DFT-r2SCAN run on Co4Ga3Ge (Im-3m) finished: volume = 12 Å³ per atom
DFT-r2SCAN run on K3Au3Sb2 (R-3m) finished: volume = 31 Å³ per atom [experimental value: volume 29.83 Å³/atom (diffraction)]
r²SCAN+rVV10 run on La3NiAu3 (R3), no spin finished: volume = 24 Å³ per atom
DFT-r2SCAN run on Cu2GeTe2Se (Cmc2_1) finished: volume = 25 Å³ per atom
DFT-r2SCAN run on Ag2O3 (Fdd2) finished: volume = 13 Å³ per atom [experimental value: volume 12.36 Å³/atom (diffraction)]
DFT-r2SCAN run on Hf5N2 (C2/c) finished: volume = 16 Å³ per atom
DFT-r2SCAN run on Ti3CrAl2 (Cmmm) finished: volume = 15 Å³ per atom
DFT-r2SCAN run on SrCa2Rh (Cmcm) finished: volume = 32 Å³ per atom